* WN (P63/mmc): vdW-DF cell volume per atom 11 Å³/atom; vs measured: WN (P-6m2): volume 10.23 Å³/atom (diffraction)
* TiTaRu2 (P4/mmm): PET-OMat-S (machine-learned potential) bulk modulus 225 GPa
* zincblende InP (F-43m): r2SCAN average electron effective mass 0.07 m_e; vs measured: electron mass 0.0765 m_e (zincblende)
* NiCuAl2 (P4/mmm): r2SCAN ΔE_f -0.5 eV per atom
* cubic perovskite CsCaCl3 (Pm-3m): PET-MAD-S 1.6 (machine-learned potential) cell volume per atom 32 Å³/atom
* w-BN (P6_3mc): PBEsol arithmetic mean of the Voigt and Reuss shear moduli 390.8 GPa, Hill-averaged Young's modulus 876.6 GPa, C11 952.2 GPa, C12 139.2 GPa, C13 59.25 GPa; vs measured: BN (cubic, F-43m): shear modulus 409 GPa; BN (α, P63/mmc): Young's modulus 84.83 GPa (ceramic, 298 K, hot-pressed, parallel to pressing direction)
* B32 LiZn: WC density of electronic states g(E) within roughly 0.2 eV on either side of the Fermi level 0.305 states/eV per atom, average v_F 10.13 10⁵ m/s
* AuCuIn2 (P-3m1): PET-MAD-S 1.6 (machine-learned potential) bulk modulus 77 GPa
* B2 MgY (Pm-3m): AM05 cell volume per atom 27 Å³/atom; vs measured: volume 27.20 Å³/atom (diffraction)
* CaGe2 (P-3m1): PBEsol ρ_calc 4.553 g cm⁻³, nearest-neighbor distance averaged over all atoms 2.689 angstrom, lattice parameter a 4.006 angstrom, lattice parameter c 4.863 angstrom, average nearest-neighbor distance at the 6-coordinate Ca site 3.004 angstrom
* HfZr2CN2 (P3m1): PET-OMAD-S (machine-learned potential) arithmetic mean of the Voigt and Reuss shear moduli 147.9 GPa, Hill-averaged Young's modulus 366.3 GPa, C11 422.6 GPa, C12 126.6 GPa, C13 153.7 GPa, C33 387.2 GPa
* β-SiC, -1% uniaxial strain parallel to [110]: EDIP (force field) E_strained − E_unstrained 1.268 meV per atom, uniaxial tensile stress (negative in compression) -3.967 GPa